Calculated properties

1. Tl₃AsSe₃ (R3m, rhombohedral): r²SCAN volume 30 Å³ per atom [expt.: volume = 28.50 Å³/atom (diffraction)]
2. Te₅Se₇ (P1, triclinic), -1% biaxial strain parallel to (001): PBEsol volume 27 Å³ per atom
3. Ni₃Co₃MoTa (Pm, monoclinic): PET-OMat-S (machine-learned potential) volume 12 Å³ per atom
4. CuCo₈NbTi₂ (Pmm2, orthorhombic), +1% biaxial strain parallel to (001): r²SCAN volume 12 Å³ per atom
5. Heusler MgNi2In (Fm-3m), -0.75% biaxial strain in the (001) plane: MACE-MPA-0 (machine-learned potential) volume 15 Å³ per atom
6. GeScBiTe₄ (I4̄m2, tetragonal), uniaxial strain ε = +3% along [001]: PET-MAD-S 1.6 (machine-learned potential) volume 33 Å³ per atom
7. GeSn₂Zn₃O₆ (Pmm2, orthorhombic), under 6 GPa pressure: PBE+D3(BJ) volume 13 Å³ per atom
8. Ba2HgB2O6 (R-3m): PBE volume 15 Å³ per atom